{"compound": "Zn2Cd2S3Se", "space_group": "#156", "method": "PET-OMAD-S (machine-learned potential)", "minimum optical phonon frequency ω_min at the Γ point (imaginary modes negative) [1/cm]": 29.32}
{"compound": "Co3Mn", "space_group": "#123", "method": "revPBE", "DOS near E_F (about ±0.2 eV) [states/eV per atom]": 0.891, "Fermi-surface average of v_F [10⁵ m/s]": 2.439, "spin polarisation in the vicinity of the Fermi level [%]": -62.90, "maximum site-projected spin moment [μB]": 3.287, "expt.": "Co0.75Mn0.25 (alloy, Fm-3m): ordered moment 0.6 μB (for Co, average moment)"}
{"compound": "sodium orthostannate", "space_group": "#2", "system": "ε_[001] = -1%, uniaxial", "method": "PBE0@PBE", "calculated minimum direct band gap [eV]": 4.395}
{"compound": "rock-salt ScS", "space_group": "Fm-3m", "system": "+1.5% biaxial strain in the (110) plane", "method": "DFT-r2SCAN", "mean atomic volume [Å^3/atom]": 18.0, "expt.": "unstrained ScS (Fm-3m): volume 17.23 Å³/atom (diffraction)"}
{"compound": "ZrNi6Si6", "space_group": "P6/mmm", "method": "DFT-PBEsol", "mean atomic volume [Å^3/atom]": 12.0}
{"compound": "ordered Ta0.2Nb0.8P", "space_group": "#12", "method": "DFT-r2SCAN", "⟨d⟩ from the P site to its 6 NNs [Å]": 2.548}
{"compound": "ScAlCO", "space_group": "R3m", "system": "at 20 GPa", "method": "DFT-r2SCAN", "calculated band gap [eV]": 0.00}
{"compound": "Ba2LuNbO6", "space_group": "Fm-3m", "method": "DFT-r2SCAN", "calculated minimum direct band gap [eV]": 3.466}
{"compound": "gadolinium lithium fluoride", "space_group": "#63", "method": "PBE+U", "maximum site-projected spin moment [μB]": 6.840}
{"compound": "ordered Hf0.5Zr0.5O2", "space_group": "#7", "method": "DFT-PBE", "direction-averaged hole mass m_h (harmonic mean) [m_0]": 1.931}
{"compound": "AlGaAsSb", "space_group": "#156", "method": "DFT-r2SCAN", "calculated band gap [eV]": 0.69}
{"compound": "GaAgRe2", "space_group": "#123", "method": "DFT-r2SCAN", "density [g/cc]": 15.27, "⟨d_NN⟩ [Å]": 2.634, "unit-cell parameter a [Å]": 2.995, "cell length c [Å]": 6.668, "⟨d⟩ from the Ga site to its 8 NNs [Å]": 2.568}
{"compound": "ordered Mg0.625Cd0.375S", "space_group": "#35", "method": "PET-MAD-S 1.6 (machine-learned potential)", "bulk modulus K [GPa]": 59}
{"compound": "Co3FeLi2O8", "space_group": "#160", "method": "DFT-PBEsol", "DOS near E_F (about ±0.4 eV) [states/eV per atom]": 0.432, "spin polarisation in the vicinity of the Fermi level [%]": 55.23, "maximum site-projected spin moment [μB]": 3.484}
{"compound": "ordered Sn0.25Si0.75O2", "space_group": "#143", "method": "DFT-r2SCAN", "formation energy [eV atom⁻¹]": -2.63}
{"compound": "VSi", "space_group": "#38", "method": "DFT-PBE", "formation energy [eV atom⁻¹]": -0.35}